Calculated properties

[PBE+D3] Ge1 N2 O1 Si1 (P21) (remark: doubtful: it includes the strain energy of another functional's geometry): ΔH_mix relative to Si2N2O (Cmc21) and Ge2N2O (Cmc21) = 4.723 meV atom⁻¹
[DFT (PBEsol)] Co1 Cu3 (Pm-3m), (111) facet, d_slab = 4.1 Å: surface energy per unit area = 1.79 J m-2
[PBE+D3(BJ)] ordered HfSe1.5S0.5 (Cm), isolated sheet, 1 monolayer: nearest-neighbor distance averaged over all atoms = 2.608 Å, geometric thickness (center to center of the outermost atoms) = 3.215 Å, cell length a = 3.704 Å, b lattice parameter = 6.401 Å
[DFT (PBE)] Co3 Cu1 Ni1 (Imm2): near-Fermi-level density of states (DOS, window half-width ≈ 0.2 eV) = 1.057 states/eV per atom, electron spin polarization in an energy window around E_F = -69.61 %, maximum spin magnetic moment on a single atom = 1.688 μB
[PBE+D3(BJ)] alpha-SnO, isolated sheet, layer count 3: ionization potential = 4.28 eV; vs measured: SnO (P4/nmm): ionisation energy 4.65 eV (film, p-type, measured in air, photoelectron spectroscopy in air)
[MACE-MPA-0 (machine-learned potential)] S4 Se1 Sn2 Te3 Zr2, isolated sheet: mixing energy relative to isostructural ZrSnS2Se2 and ZrSnS2Te2 sheets = 2.037 meV atom⁻¹
[DFT (r2SCAN)] Fe2CoMn (P4/mmm), (110) surface, 7.8 Å film: magnetic moment per atom = 2.59 Bohr magnetons per atom
[DFT (PBE)] NaCl-type SnAs, P incorporated on the As sublattice, 1/16 substitution: cell length a = 5.795 Å, mean dopant–neighbour distance over the 6 closest atoms = 2.842 Å, relative variation of the volume per atom = -0.679 %
[DFT (r2SCAN)] In3 N6 Sc2 Y1 (C2/m), (100) facet, d_slab = 20.9 Å: surface energy per unit area = 1.26 J m-2
[DFT (PBEsol)] B19 Mg0.5Cd0.5, (110) facet, d_slab = 4.1 Å: near-Fermi-level density of states (DOS, window half-width ≈ 0.2 eV) = 0.503 states/eV per atom
[r2SCAN+rVV10] marcasite FeS2 (Pnnm): calculated width of the largest electronic gap close to E_F = 1.333 eV, calculated energy gap between occupied and unoccupied states = 1.333 eV
[PET-MAD-S 1.6 (machine-learned potential)] C54 TiSi2 (Fddd): volume = 13.9 Å³ per atom; vs measured: volume 14.14 Å³/atom (diffraction)
[DFT (PBE)] CrSb2 (Pnnm) (remark: not the ground state): volume = 23.7 Å³ per atom; vs measured: volume 22.59 Å³/atom (diffraction)
[DFT (PBEsol)] Ge2 Hf1 Si2 Ti1 (F222), (110) facet, d_slab = 8.6 Å: surface energy per unit area = 2.08 J m-2
[DFT (r2SCAN)] Br5 Cl1 Rb6 (C2/m): calculated VBM–CBM gap = 4.91 eV
[PBE+D3(BJ)] S1 Se1 W1 (Pm), isolated sheet, layer count 2: energy of cleavage = 0.59 J m-2